Relaxed structures from a DFT study of interstitial K in BeO (P63mc)

They can include metastable forms and reference structures, such as a clean host or a free molecule. Learned potentials proposed many of the starting structures, and made any amorphous part.

A periodic cell (Be52KO52, charge +1), relaxed in r2SCAN with forces of up to 0.18 eV/Å left:
105
Lattice="6.7271 6.991 0 -2.6908 9.3213 0 4.0363 2.3303 8.741" pbc="T T T"
Be -0.017 10.88 0.014
Be 1.307 13.21 0.014
Be 1.353 3.829 0.105
Be 2.733 6.191 0.065
Be -1.408 8.618 0.099
Be 1.332 8.63 0.062
Be 5.35 10.843 0.059
Be 3.944 13.222 0.102
O 5.365 6.173 1.614
O 6.756 8.566 1.611
O 2.638 10.938 1.616
O 1.324 3.851 1.733
O 3.993 3.9 1.676
O -0.013 6.238 1.684
O 2.689 6.192 1.675
O -1.408 8.578 1.729
O 1.309 8.596 1.673
O 4.015 8.553 1.659
O -0.011 10.883 1.677
O 5.404 10.883 1.672
O 3.989 13.226 1.735
Be 5.537 7.675 2.023
Be 2.507 7.686 2.073
Be 4.004 10.31 2.052
Be 2.671 3.107 2.234
Be 1.31 5.419 2.198
Be 4.018 5.434 2.208
Be -0.049 7.788 2.196
Be -1.339 10.12 2.22
Be 1.324 10.13 2.204
Be 6.715 10.091 2.221
Be 2.638 12.472 2.217
Be 5.378 12.462 2.195
Be 4.011 14.758 2.235
Be 4.025 8.555 3.191
O 5.452 7.725 3.611
O 4.001 10.202 3.633
O 2.603 7.737 3.654
O 2.674 3.113 3.881
O 1.315 5.431 3.867
O 4.022 5.46 3.866
O -0.027 7.782 3.861
O 8.073 7.789 3.872
O 1.341 10.112 3.859
O 6.685 10.088 3.873
O 2.654 12.448 3.867
O 5.361 12.445 3.862
O 4.014 14.763 3.877
Be 1.318 3.882 4.4
Be 4.008 3.901 4.408
Be 2.647 6.208 4.357
Be 5.382 6.21 4.365
Be 1.308 8.55 4.357
Be 6.736 8.539 4.363
Be -0.004 10.888 4.411
Be 2.663 10.912 4.368
Be 5.358 10.913 4.359
Be 4.012 13.216 4.397
Be 6.704 13.219 4.391
Be 5.364 15.546 4.393
K 4.061 8.557 5.128
O 4.01 3.913 6.05
O 1.379 8.537 6.045
O 4.007 13.221 6.04
O 6.705 13.213 6.042
O 5.361 15.549 6.035
O 2.674 6.282 6.05
O 5.35 6.287 6.051
O 6.648 8.53 6.055
O 9.41 8.548 6.053
O 5.308 10.845 6.054
O 2.714 10.852 6.051
O 8.037 10.875 6.052
Be 2.671 3.116 6.573
Be 4.015 5.477 6.582
Be 8.057 7.77 6.572
Be 1.35 10.095 6.586
Be 6.678 10.093 6.584
Be 2.668 12.447 6.575
Be 5.353 12.445 6.567
Be 8.044 12.436 6.572
Be 4.018 14.768 6.581
Be 6.7 14.775 6.57
Be 2.572 7.736 6.876
Be 5.445 7.718 6.889
Be 4 10.214 6.884
O 4.006 8.557 7.089
O 6.708 5.42 8.23
O 4.014 5.469 8.224
O 8.081 7.773 8.21
O 6.687 10.091 8.249
O 9.395 10.105 8.229
O 8.036 12.408 8.232
O 2.655 12.465 8.216
O 5.372 12.465 8.206
O 6.676 14.79 8.213
O 8.073 17.092 8.232
O 2.481 7.686 8.438
O 5.525 7.661 8.443
O 3.999 10.316 8.443
Be 4.03 3.921 8.715
Be 9.414 8.523 8.717
Be 4.007 8.561 8.708
Be 8.039 10.869 8.704
Be 6.687 13.249 8.715

A periodic cell (Be52KO52, net moment 1 μB), relaxed in r2SCAN with forces of up to 0.17 eV/Å left:
105
Lattice="6.7271 6.991 0 -2.6908 9.3213 0 4.0363 2.3303 8.741" pbc="T T T"
Be 1.322 3.885 0.009
Be 4.028 8.562 0.048
Be -0.159 6.152 0.14
Be 2.795 6.127 0.203
Be 1.3 8.707 0.18
O 4.05 3.908 1.614
O 5.37 6.237 1.612
O -1.366 8.563 1.617
O 4.038 8.579 1.648
O 6.72 8.572 1.619
O 0.004 10.908 1.597
O 2.68 10.9 1.61
O 5.374 10.905 1.626
O 4.02 13.238 1.62
O 1.335 3.897 1.652
O -0.037 6.249 1.687
O 1.283 8.617 1.741
O 2.719 6.18 1.752
Be 2.709 3.125 2.138
Be 5.374 7.786 2.149
Be -1.335 10.124 2.13
Be 4.065 5.433 2.226
Be 1.331 5.458 2.191
Be -0.042 7.809 2.225
Be 2.672 7.79 2.177
Be 4.021 10.132 2.151
Be 6.722 10.123 2.194
Be 1.332 10.163 2.212
Be 2.692 12.451 2.163
Be 5.345 12.46 2.187
Be 4.021 14.792 2.166
O 2.757 3.111 3.74
O 8.119 7.779 3.735
O 1.338 5.52 3.772
O 4.048 5.453 3.844
O -0.014 7.798 3.838
O 2.665 7.805 3.793
O 5.348 7.784 3.754
O 1.347 10.141 3.83
O 4.004 10.13 3.753
O 2.716 12.458 3.806
O 5.372 12.499 3.779
O 4.029 14.809 3.809
O 6.747 10.143 3.852
Be 1.492 3.988 4.266
Be 6.748 8.502 4.263
Be 4.004 8.582 4.263
Be -0.002 10.912 4.323
Be 5.313 10.952 4.305
Be 6.725 13.231 4.34
Be 4.071 3.907 4.37
Be 5.378 6.248 4.358
Be 2.7 6.265 4.356
Be 1.334 8.581 4.351
Be 2.682 10.914 4.352
Be 4.038 13.259 4.359
Be 5.381 15.568 4.357
O 1.944 4.242 5.735
O 6.775 8.151 5.764
O 5.022 11.132 5.825
O 3.959 8.594 5.881
O 4.198 3.911 6.014
O 5.348 6.248 6.013
O 2.76 6.383 6.009
O 1.322 8.584 6.004
O 9.388 8.603 5.982
O 2.615 10.897 6.007
O 6.763 13.186 5.992
O 4.035 13.322 6.008
O 5.433 15.489 6.006
Be 5.374 7.85 6.308
Be 4 10.139 6.383
K 6.958 10.25 6.432
Be 2.843 3.197 6.472
Be 4.054 5.481 6.52
Be 8.077 7.714 6.477
Be 2.686 7.858 6.513
Be 1.303 10.136 6.516
Be 2.756 12.453 6.534
Be 5.33 12.503 6.488
Be 8.21 12.536 6.468
Be 6.743 14.745 6.52
Be 4.021 14.83 6.529
Be 5.379 9.299 7.836
O 4.023 5.462 8.19
O 6.709 5.486 8.195
O 2.653 7.789 8.2
O 8.057 7.787 8.182
O 9.383 10.127 8.161
O 2.701 12.438 8.197
O 5.374 12.449 8.185
O 8.058 12.41 8.161
O 6.722 14.766 8.178
O 8.054 17.113 8.18
O 4.05 10.08 8.254
O 5.341 7.819 8.374
O 6.582 10.038 8.61
Be 4.026 3.911 8.712
Be 9.409 8.571 8.702
Be 2.652 10.901 8.727
Be 4.027 13.25 8.71
Be 6.726 13.225 8.702
Be 9.398 13.202 8.717
Be 5.386 15.544 8.713
Be 8.032 15.562 8.72

A periodic cell (Be52KO52, charge +1), relaxed in HSE06 with forces of up to 0.12 eV/Å left:
105
Lattice="6.7271 6.991 0 -2.6908 9.3213 0 4.0363 2.3303 8.741" pbc="T T T"
Be 1.384 3.857 0.013
Be 0.033 6.196 0.019
Be 2.707 6.211 0.016
Be 5.412 6.215 0.043
Be 1.346 8.544 0.02
Be 4.03 8.535 0.047
Be 2.726 10.865 0.031
Be 5.425 10.852 0.025
Be 1.388 13.208 0.022
Be 4.063 13.163 0.055
Be -0.035 1.567 0.206
Be -1.327 8.467 0.201
O -1.342 10.076 0.249
Be 0.093 10.906 0.232
O 1.374 3.862 1.666
O 4.079 3.901 1.685
O 0.05 6.184 1.658
O 2.713 6.208 1.658
O 5.414 6.223 1.668
O 1.352 8.529 1.672
O 4.028 8.523 1.677
O 2.738 10.858 1.692
O 5.416 10.87 1.656
O 4.044 13.166 1.694
O -1.317 8.387 1.792
O 6.623 8.603 1.804
O 0.13 10.925 1.812
Be -1.36 10.064 1.986
Be 2.727 3.142 2.207
Be 1.381 5.417 2.195
Be 4.068 5.467 2.173
Be 2.695 7.755 2.203
Be 1.406 10.064 2.211
Be 4.095 10.073 2.176
Be 2.714 12.407 2.213
Be 5.426 12.408 2.183
Be 4.039 14.723 2.235
Be 0.038 7.709 2.253
Be 5.361 7.761 2.263
Be 6.737 10.119 2.255
O 2.701 3.1 3.841
O 4.06 5.481 3.818
O 8.054 7.744 3.819
O 1.356 10.064 3.844
O 4.108 10.054 3.823
O 5.453 12.393 3.8
O 4.036 14.775 3.83
O 1.397 5.42 3.852
O 0.039 7.738 3.889
O 5.387 7.747 3.897
O 2.707 7.765 3.862
O 6.758 10.107 3.891
O 2.683 12.391 3.942
Be -0.062 10.82 4.128
Be 4.005 3.992 4.257
Be 2.785 10.747 4.257
Be 1.348 3.889 4.41
Be 2.713 6.222 4.387
Be 5.42 6.207 4.393
Be 1.365 8.5 4.413
Be 4.066 8.509 4.4
Be 6.744 8.535 4.373
Be 5.417 10.877 4.383
Be 6.781 13.184 4.401
Be 4.197 13.263 4.356
Be 5.411 15.538 4.37
Be 1.403 11.663 5.521
O 4.589 13.497 5.82
O 3.819 3.87 5.884
O 2.582 10.646 5.883
O 2.759 6.2 6.046
O 5.441 6.157 6.046
O 4.076 8.513 6.05
O 6.754 8.552 6.043
O 0.106 10.933 6.028
O 5.347 10.902 6.04
O 5.507 15.671 6.042
O 1.379 8.464 6.064
O 8.02 10.875 6.065
O 6.9 13.188 6.053
Be 5.556 12.489 6.535
Be 4.219 14.847 6.526
Be 4.062 5.434 6.563
Be 2.739 7.727 6.592
Be 5.424 7.737 6.576
Be 8.103 7.819 6.582
Be 4.048 10.044 6.56
Be 6.689 10.101 6.582
Be 8.149 12.425 6.602
Be 6.769 14.732 6.577
Be 1.371 9.907 6.659
Be 9.29 10.18 6.656
K 3.032 12.588 6.916
O 4.083 5.375 8.214
O 6.778 5.409 8.235
O 2.726 7.744 8.236
O 5.412 7.744 8.218
O 8.112 7.784 8.225
O 4.021 10.111 8.211
O 6.723 10.096 8.226
O 5.393 12.438 8.24
O 8.111 12.411 8.247
O 6.757 14.744 8.237
O 9.441 10.103 8.25
O 8.107 17.068 8.255

A periodic cell (Be52KO52, net moment 1 μB), relaxed in HSE06:
105
Lattice="6.7271 6.991 0 -2.6908 9.3213 0 4.0363 2.3303 8.741" pbc="T T T"
Be 0.03 6.196 0.012
Be 2.701 6.203 0.03
Be 5.42 10.848 0.025
Be 2.729 10.871 0.016
Be 1.386 13.204 0.023
Be 5.402 6.212 0.057
Be 4.023 8.543 0.074
Be 4.071 13.16 0.064
Be -0.029 1.572 0.216
Be -1.319 8.475 0.206
O -1.339 10.084 0.22
Be 0.086 10.904 0.207
O 1.35 3.88 1.623
O 1.361 8.5 1.627
O 4.093 3.901 1.661
O 0.048 6.189 1.651
O 2.716 6.201 1.671
O 5.416 6.225 1.688
O 4.027 8.53 1.7
O 2.751 10.866 1.655
O 5.41 10.867 1.659
O 4.07 13.18 1.683
O -1.299 8.415 1.798
O 6.645 8.602 1.817
O 0.147 10.933 1.794
Be -1.332 10.083 2.013
Be 1.442 10.033 2.149
Be 2.715 3.183 2.151
Be 1.376 5.42 2.196
Be 4.076 5.448 2.197
Be 0.048 7.714 2.25
Be 2.701 7.744 2.212
Be 4.079 10.086 2.202
Be 2.741 12.421 2.212
Be 5.432 12.41 2.184
Be 4.055 14.74 2.24
Be 5.372 7.765 2.276
Be 6.735 10.124 2.256
O 2.629 3.21 3.72
O 1.423 9.947 3.719
O 1.383 5.439 3.848
O 4.076 5.441 3.837
O 8.143 7.802 3.837
O 4.078 10.076 3.84
O 5.469 12.4 3.794
O 4.071 14.816 3.831
O 0.047 7.735 3.884
O 2.73 7.731 3.863
O 5.405 7.754 3.904
O 6.738 10.116 3.89
O 2.783 12.45 3.86
Be 0.117 10.92 3.982
Be 4.007 3.879 4.283
Be 2.688 10.803 4.286
Be 4.196 13.274 4.324
Be 1.34 3.901 4.388
Be 2.731 6.192 4.383
Be 5.422 6.197 4.391
Be 1.387 8.487 4.391
Be 4.067 8.523 4.396
Be 6.79 8.544 4.378
Be 5.391 10.882 4.381
Be 6.779 13.19 4.398
Be 5.449 15.588 4.372
Be 1.252 11.578 5.619
O 4.587 13.496 5.806
O 3.766 3.861 5.921
O 2.549 10.605 5.916
O 5.433 6.147 6.048
O 2.749 6.193 6.045
O 4.07 8.502 6.048
O 6.749 8.547 6.049
O 5.33 10.899 6.042
O 5.502 15.672 6.049
O 1.369 8.456 6.064
O 8.005 10.868 6.066
O 6.893 13.184 6.052
O 9.478 8.58 6.328
Be 4.011 10.038 6.548
Be 5.545 12.486 6.522
Be 4.215 14.842 6.511
Be 4.041 5.404 6.554
Be 2.73 7.72 6.583
Be 5.42 7.734 6.564
Be 8.104 7.819 6.622
Be 6.68 10.094 6.575
Be 8.142 12.414 6.595
Be 6.763 14.731 6.569
Be 1.346 9.89 6.72
Be 9.259 10.171 6.725
K 3.017 12.574 6.867
O 4.074 5.377 8.213
O 6.772 5.405 8.224
O 2.727 7.737 8.232
O 5.405 7.748 8.208
O 4.02 10.104 8.207
O 6.728 10.089 8.225
O 5.392 12.436 8.227
O 8.108 12.409 8.243
O 6.759 14.748 8.228
O 8.083 7.769 8.272
O 9.427 10.129 8.321
O 8.121 17.053 8.314
Be 5.407 6.191 8.73
Be 5.383 10.861 8.737

A periodic cell (Be52KO52, charge -1), relaxed in HSE06 with forces of up to 0.19 eV/Å left:
105
Lattice="6.7271 6.991 0 -2.6908 9.3213 0 4.0363 2.3303 8.741" pbc="T T T"
Be 4.029 8.592 0.009
Be 1.223 13.219 0.011
Be 0.063 4.605 1.316
O 3.443 13.529 1.383
O 0.31 6.23 1.618
O 5.502 10.592 1.625
O 2.698 10.934 1.645
O 3.824 3.89 1.672
O 2.743 6.241 1.664
O 5.289 6.353 1.655
O -1.371 8.453 1.653
O 6.755 8.458 1.67
O 1.344 8.583 1.657
O 4.001 8.572 1.668
O -0.034 10.86 1.661
O 1.27 3.884 1.967
Be 2.501 12.51 2.108
Be 3.872 14.849 2.115
Be 2.601 3.075 2.236
Be 4.022 5.455 2.177
Be 0.051 7.745 2.164
Be 2.684 7.795 2.174
Be 5.337 7.816 2.196
Be -1.338 10.017 2.175
Be 1.345 10.125 2.166
Be 4.047 10.091 2.168
Be 1.517 5.515 2.349
Be 6.723 9.889 2.353
K 5.043 12.638 2.405
O 4.013 5.433 3.835
O -0.029 7.728 3.838
O 8.062 7.73 3.825
O 2.669 7.781 3.829
O 5.361 7.781 3.846
O 1.336 10.106 3.821
O 4.037 10.132 3.841
O 2.692 12.449 3.814
O 4.001 14.725 3.817
O 2.667 3.074 3.878
O 1.348 5.464 3.94
O 6.689 10.065 3.944
Be 5.36 6.21 4.348
Be 1.329 3.878 4.42
Be 4.015 3.857 4.352
Be 2.691 6.242 4.41
Be 6.73 8.514 4.397
Be 1.312 8.552 4.353
Be 4.004 8.569 4.365
Be -0.02 10.854 4.375
Be 2.684 10.893 4.359
Be 5.347 15.502 4.36
O 5.375 12.412 4.499
Be 5.362 10.833 4.561
Be 3.972 13.222 4.566
Be 6.744 13.212 4.554
O 4 3.833 5.964
O 2.685 6.235 6.017
O 5.348 6.228 5.97
O 3.985 8.548 5.989
O 6.757 8.542 5.989
O 9.381 8.541 6.005
O 1.286 8.58 5.977
O 2.681 10.884 6.006
O 5.326 15.526 6.006
O 8.051 10.886 6.055
O 5.36 10.768 6.168
O 3.92 13.257 6.156
O 6.79 13.253 6.151
Be 4.006 5.385 6.45
Be 5.383 7.81 6.445
Be 2.614 7.801 6.541
Be 1.319 10.129 6.518
Be 5.363 12.424 6.493
Be 2.658 3.103 6.555
Be 8.056 7.753 6.555
Be 3.997 10.062 6.624
Be 6.729 10.077 6.615
Be 2.634 12.413 6.603
Be 8.091 12.448 6.632
Be 3.966 14.794 6.613
Be 6.675 14.783 6.57
O 4.002 5.261 8.002
O 5.491 7.873 7.997
O 2.488 7.861 8.135
O 8.02 17.168 8.126
O 6.602 5.486 8.24
O 8.057 7.776 8.204
O 3.999 10.073 8.23
O 6.736 10.121 8.245
O 9.379 10.097 8.201
O 2.662 12.383 8.235
O 5.341 12.438 8.214
O 8.065 12.447 8.234
O 6.576 14.767 8.16
Be 5.105 6.356 8.486
Be 7.872 15.627 8.636
Be 4.015 3.838 8.716
Be 2.894 6.283 8.686
Be 4.069 8.312 8.69
Be 6.732 8.573 8.717
Be 9.377 8.568 8.732
Be 2.671 10.821 8.729
Be 5.341 10.877 8.722
Be 3.987 13.225 8.73
Be 6.706 13.222 8.704

A periodic cell (Be52KO52, charge -2, net moment 1 μB), relaxed in HSE06 with forces of up to 0.25 eV/Å left:
105
Lattice="6.7271 6.991 0 -2.6908 9.3213 0 4.0363 2.3303 8.741" pbc="T T T"
Be 2.658 6.234 -0.001
Be 4.006 8.579 0.011
Be 5.542 10.921 0.022
Be 1.257 13.211 0.005
Be 0.112 5.773 0.203
O 3.486 13.508 1.412
Be 0.16 4.311 1.527
O 0.365 6.704 1.456
O 1.24 3.267 1.598
O -1.403 8.51 1.645
O 5.481 10.466 1.647
O 3.823 3.864 1.663
O 2.702 6.237 1.669
O 5.223 6.279 1.659
O 6.655 8.277 1.664
O 3.981 8.538 1.668
O 1.435 8.715 1.671
O 0.032 10.768 1.659
O 2.741 10.964 1.652
Be 0.06 7.973 2.144
Be 2.541 12.519 2.128
Be 3.864 14.845 2.125
Be 2.612 2.98 2.193
Be 3.946 5.42 2.186
Be 5.268 7.73 2.207
Be 2.663 7.803 2.176
Be -1.357 10.016 2.164
Be 4.045 10.066 2.191
Be 1.408 10.17 2.19
K 5.264 12.694 2.244
Be 1.277 5.763 2.253
Be 6.682 9.665 2.334
O 2.641 3.102 3.843
O 3.991 5.436 3.845
O -0.025 7.798 3.845
O 2.663 7.795 3.846
O 8.049 7.754 3.83
O 1.339 10.141 3.849
O 2.675 12.463 3.815
O 3.997 14.744 3.817
O 1.326 5.515 3.914
O 5.336 7.767 3.864
O 6.695 10.037 3.91
O 4.025 10.124 3.852
Be 1.303 3.914 4.362
Be 3.994 3.877 4.354
Be 5.343 6.202 4.364
Be 2.668 6.252 4.408
Be 6.709 8.507 4.421
Be 1.32 8.577 4.376
Be 3.997 8.57 4.396
Be -0.034 10.881 4.372
Be 2.683 10.914 4.37
O 5.366 12.429 4.372
Be 5.346 15.525 4.359
Be 5.368 10.86 4.501
Be 3.989 13.215 4.505
Be 6.721 13.235 4.516
O 3.986 3.862 5.98
O 5.345 6.22 5.985
O 2.68 6.25 6.034
O 6.73 8.54 6.014
O 1.309 8.589 6.01
O 3.996 8.563 6.021
O 9.371 8.556 6.005
O 2.664 10.912 5.995
O 8.042 10.901 6.028
O 5.334 15.54 6.004
O 5.379 10.811 6.11
O 3.938 13.249 6.115
O 6.768 13.263 6.121
Be 2.642 3.118 6.549
Be 4.003 5.415 6.5
Be 5.361 7.791 6.515
Be 1.322 10.146 6.528
Be 5.365 12.436 6.523
Be 2.652 7.814 6.598
Be 8.044 7.762 6.565
Be 4.009 10.119 6.616
Be 6.714 10.092 6.6
Be 2.637 12.438 6.595
Be 8.079 12.459 6.615
Be 3.981 14.784 6.592
Be 6.689 14.793 6.565
O 3.998 5.312 8.069
O 5.474 7.787 8.067
O 3.999 10.278 8.146
O 8.022 17.175 8.138
O 6.681 5.448 8.198
O 2.56 7.833 8.205
O 8.048 7.772 8.204
O 6.717 10.115 8.23
O 9.358 10.096 8.192
O 2.643 12.444 8.224
O 8.062 12.443 8.229
O 5.38 12.474 8.195
O 6.627 14.781 8.157
Be 3.99 3.837 8.732
Be 5.228 6.213 8.694
Be 9.358 8.559 8.739
Be 2.682 10.87 8.713
Be 5.332 10.904 8.732
Be 4.015 13.209 8.732
Be 6.725 13.239 8.714
Be 7.919 15.63 8.66

A periodic cell (Be52KO52, charge -3), relaxed in HSE06 with forces of up to 0.12 eV/Å left:
105
Lattice="6.7271 6.991 0 -2.6908 9.3213 0 4.0363 2.3303 8.741" pbc="T T T"
Be -0.041 1.502 0.008
Be 2.652 6.239 0.014
Be 5.323 6.23 0.01
Be 1.303 8.571 0.005
Be 4.007 8.581 0.002
Be 5.588 10.903 0.059
Be 0.15 5.719 0.244
O 1.23 3.029 1.398
O 3.523 13.483 1.443
O 0.353 6.645 1.505
O 3.826 3.857 1.632
Be 0.371 4.261 1.603
O 5.489 10.402 1.614
O 5.214 6.236 1.672
O 2.711 6.254 1.684
O 6.625 8.188 1.681
O -1.392 8.487 1.653
O 3.974 8.52 1.68
O 1.432 8.685 1.688
O 0.068 10.716 1.653
O 2.745 10.953 1.663
Be 2.6 2.951 2.114
Be 2.539 12.512 2.133
Be 3.879 14.825 2.139
Be 3.928 5.41 2.191
Be 5.243 7.689 2.22
Be 2.663 7.795 2.194
Be 0.059 7.936 2.158
Be -1.352 9.996 2.163
Be 4.053 10.044 2.187
Be 1.42 10.146 2.205
K 5.276 12.56 2.232
Be 1.307 5.741 2.334
Be 6.638 9.601 2.278
Be 1.173 4.106 3.636
O 2.596 3.134 3.748
O 8.04 7.769 3.827
O 2.658 12.477 3.816
O 3.995 14.755 3.826
O 3.976 5.45 3.854
O -0.036 7.838 3.865
O 2.674 7.84 3.869
O 5.324 7.765 3.876
O 6.652 10.018 3.868
O 4.025 10.146 3.856
O 1.331 10.163 3.861
O 1.331 5.674 4.005
Be 3.936 3.889 4.336
Be 5.335 6.207 4.371
Be 6.71 8.531 4.422
Be 1.316 8.602 4.393
Be 4.002 8.594 4.409
Be -0.066 10.935 4.355
Be 2.676 10.93 4.373
O 5.373 12.455 4.384
Be 5.343 15.55 4.367
Be 2.677 6.304 4.458
Be 5.383 10.873 4.511
Be 3.984 13.226 4.502
Be 6.712 13.289 4.559
O 3.969 3.864 5.961
O 5.345 6.226 5.986
O 1.314 8.602 6.032
O 4 8.582 6.035
O 6.729 8.554 6.013
O 9.367 8.576 5.996
O 2.662 10.92 6.001
O 5.337 15.559 6.008
O 2.691 6.281 6.066
O 5.377 10.826 6.115
O 3.928 13.253 6.111
O 8.032 10.923 6.172
O 6.751 13.288 6.156
Be 3.989 5.416 6.488
Be 5.369 7.807 6.52
Be 1.313 10.163 6.534
Be 5.368 12.445 6.533
Be 2.665 7.821 6.632
Be 8.042 7.788 6.562
Be 4.017 10.131 6.631
Be 6.745 10.129 6.608
Be 9.328 10.143 6.553
Be 2.62 12.448 6.588
Be 8.072 12.439 6.633
Be 3.985 14.791 6.58
Be 6.693 14.81 6.586
O 3.981 5.297 8.039
O 5.482 7.794 8.063
O 6.711 5.441 8.166
O 2.593 7.83 8.243
O 8.05 7.781 8.202
O 9.369 10.085 8.221
O 4.005 10.284 8.163
O 2.643 12.44 8.222
O 5.385 12.472 8.204
O 6.644 14.795 8.176
O 8.025 17.17 8.15
O 6.703 10.112 8.258
O 8.058 12.46 8.26
Be 5.211 6.158 8.675
Be 2.686 10.867 8.723
Be 4.016 13.202 8.732
Be 6.734 13.24 8.723
Be 5.299 15.55 8.729
Be 7.945 15.625 8.685

A periodic cell (Be52KO52, charge -4, net moment 1 μB), relaxed in HSE06:
105
Lattice="6.7271 6.991 0 -2.6908 9.3213 0 4.0363 2.3303 8.741" pbc="T T T"
Be 1.306 3.886 0.015
Be 2.662 6.247 0.035
Be 5.324 6.201 0.043
Be 1.289 13.209 0.04
Be 3.942 8.527 0.083
Be -1.423 8.572 0.081
Be 1.317 8.565 0.056
Be -0.058 10.88 0.057
Be 2.635 10.892 0.076
Be 3.959 13.215 0.061
O 6.768 8.496 1.451
O 5.353 11.01 1.479
O 1.333 3.904 1.593
O 5.323 6.056 1.589
O 2.521 10.973 1.622
O 3.959 3.886 1.661
O -0.038 6.232 1.654
O 2.65 6.173 1.652
O -1.419 8.541 1.7
O 3.987 8.549 1.729
O 1.252 8.59 1.679
O -0.064 10.872 1.687
O 3.986 13.208 1.679
Be 6.7 10.018 2.055
Be 2.637 3.097 2.24
Be 1.295 5.413 2.163
Be 4.006 5.448 2.172
Be 2.593 7.744 2.154
Be -0.058 7.765 2.21
Be 1.336 10.128 2.197
Be 2.63 12.426 2.209
Be 5.339 12.438 2.193
Be 3.947 14.772 2.216
Be -1.39 10.111 2.258
Be 5.491 8.261 2.376
Be 4.561 10.05 2.481
O 7.525 9.541 3.48
O 5.869 7.412 3.628
O 2.257 7.53 3.676
O 1.279 5.302 3.815
Be 6.1 9.861 3.785
O 3.885 10.601 3.782
O 2.866 3.113 3.884
O 3.993 5.499 3.857
O -0.077 7.669 3.867
O 1.355 10.075 3.862
O 2.612 12.563 3.881
O 5.319 12.573 3.869
O 4.035 14.649 3.886
O 5.601 16.834 3.924
Be 1.35 3.769 4.307
Be 5.436 6.139 4.327
Be 2.554 6.159 4.325
Be 1.234 8.485 4.334
Be 4.028 3.967 4.412
Be 6.936 8.259 4.381
K 4.068 8.455 4.423
Be 0.037 10.843 4.386
Be 2.58 10.997 4.371
Be 6.696 13.13 4.373
Be 3.982 13.203 4.401
Be 5.376 15.387 4.417
Be 5.137 11.141 4.554
Be 6.457 10.096 5.787
O 2.617 6.229 6.02
O 5.325 6.239 6.03
O 1.299 8.538 6.026
O 9.379 8.534 6.05
O 8.006 10.836 5.97
O 3.975 3.914 6.065
O 6.719 8.437 6.059
O 2.596 10.894 6.064
O 3.961 13.231 6.069
O 6.676 13.185 6.054
O 5.343 15.481 6.077
O 5.165 10.995 6.212
Be 3.974 5.471 6.544
Be 8.041 7.745 6.601
O 3.988 8.584 6.577
Be 1.293 10.097 6.579
Be 9.31 10.088 6.563
Be 2.628 12.438 6.578
Be 7.989 12.364 6.561
Be 6.692 14.738 6.588
Be 3.972 14.767 6.586
Be 2.62 7.782 6.66
Be 5.367 7.786 6.691
Be 3.934 10.152 6.746
Be 5.307 12.48 6.664
O 6.673 5.43 8.221
O 3.981 5.463 8.162
O 8.032 7.75 8.214
O 9.34 10.088 8.19
O 2.653 12.428 8.192
O 7.996 12.406 8.197
O 6.673 14.776 8.219
O 8.031 17.09 8.216
O 5.386 7.745 8.295
O 2.556 7.773 8.252
O 5.322 12.478 8.266
O 6.658 10.104 8.395
O 3.953 10.177 8.357
Be 3.973 3.868 8.655
Be 3.978 8.559 8.701
Be 9.318 13.221 8.697

A periodic cell (Be52KO52, charge -5), relaxed in HSE06 with forces of up to 0.11 eV/Å left:
105
Lattice="6.7271 6.991 0 -2.6908 9.3213 0 4.0363 2.3303 8.741" pbc="T T T"
Be -0.061 6.283 0.031
Be 1.286 8.584 0.049
Be -0.053 10.86 0.044
Be -0.06 1.529 0.076
Be -1.416 8.545 0.081
Be 3.997 8.524 0.08
Be 2.649 10.879 0.053
Be 3.976 13.276 0.055
O 5.243 6.057 1.211
O 1.244 13.007 1.389
O 2.477 6.202 1.462
O 1.297 3.87 1.595
O -0.131 6.278 1.622
O 4.069 8.571 1.635
O 1.121 8.661 1.585
O -1.469 8.548 1.694
O 6.671 8.496 1.719
O -0.094 10.886 1.673
O 2.637 10.875 1.668
O 5.325 10.909 1.67
O 3.929 13.222 1.665
Be 3.893 5.275 1.776
Be 2.609 3.116 2.119
Be 1.2 5.424 2.081
Be 6.648 10.066 2.132
Be -0.087 7.833 2.158
Be -1.453 10.066 2.218
Be 1.275 10.104 2.175
Be 4.009 10.085 2.186
Be 2.616 12.473 2.156
Be 5.274 12.456 2.173
Be 3.506 14.833 2.326
Be 3.204 7.436 2.415
Be 5.226 7.452 2.482
Be 4.382 5.938 3.292
O 0.886 5.253 3.593
O 2.687 8.357 3.645
O 2.646 3.21 3.782
Be 4.088 4.156 3.815
O 0.071 7.804 3.83
O 6.698 10.098 3.834
O 1.257 10.268 3.845
O 2.661 12.447 3.806
O 8.077 7.808 3.898
O 4.049 10.257 3.86
O 5.256 12.458 3.85
O 5.421 8.034 4.132
O 4.29 14.706 4.144
Be 1.263 3.918 4.276
Be 1.357 8.728 4.27
Be 5.38 10.93 4.349
Be 6.587 13.198 4.285
Be 5.696 6.313 4.398
Be 4.03 8.718 4.381
Be 6.753 8.651 4.442
Be -0.033 11.012 4.365
Be 2.664 10.962 4.352
Be 3.976 13.225 4.439
Be 5.501 15.558 4.431
K 2.379 6.42 4.548
O 4.357 5.365 4.721
O 1.384 8.558 5.99
O 9.406 8.591 6.016
O 2.69 10.894 6.01
O 5.381 10.914 6.03
O 8.079 10.965 5.993
O 6.741 13.217 6.005
O 3.988 8.599 6.083
O 6.773 8.664 6.078
O 4.013 13.176 6.093
O 5.49 15.568 6.073
O 5.586 6.369 6.23
O 4.046 3.807 6.33
Be 4.157 5.398 6.278
Be 8.058 7.799 6.516
Be 1.356 10.123 6.504
Be 6.79 14.769 6.537
Be 2.698 3.173 6.581
Be 5.386 7.849 6.574
Be 4.013 10.14 6.573
Be 6.741 10.183 6.572
Be 5.369 12.453 6.576
Be 4.081 14.768 6.563
O 2.744 6.232 6.676
Be 2.708 7.832 6.72
Be 2.656 12.422 6.652
Be 8.074 12.433 6.704
O 7.953 7.73 8.085
O 8.06 17.097 8.102
O 6.695 5.376 8.173
O 5.272 7.808 8.198
O 3.991 10.142 8.2
O 6.671 10.146 8.193
O 9.321 10.115 8.183
O 5.354 12.465 8.207
O 6.747 14.747 8.162
O 2.63 7.893 8.314
O 2.679 12.384 8.297
O 7.962 12.397 8.296
O 4.057 5.376 8.415
Be 9.345 8.539 8.501
Be 9.431 13.192 8.534
Be 5.337 15.47 8.589
Be 5.336 6.189 8.711
Be 6.608 8.582 8.663
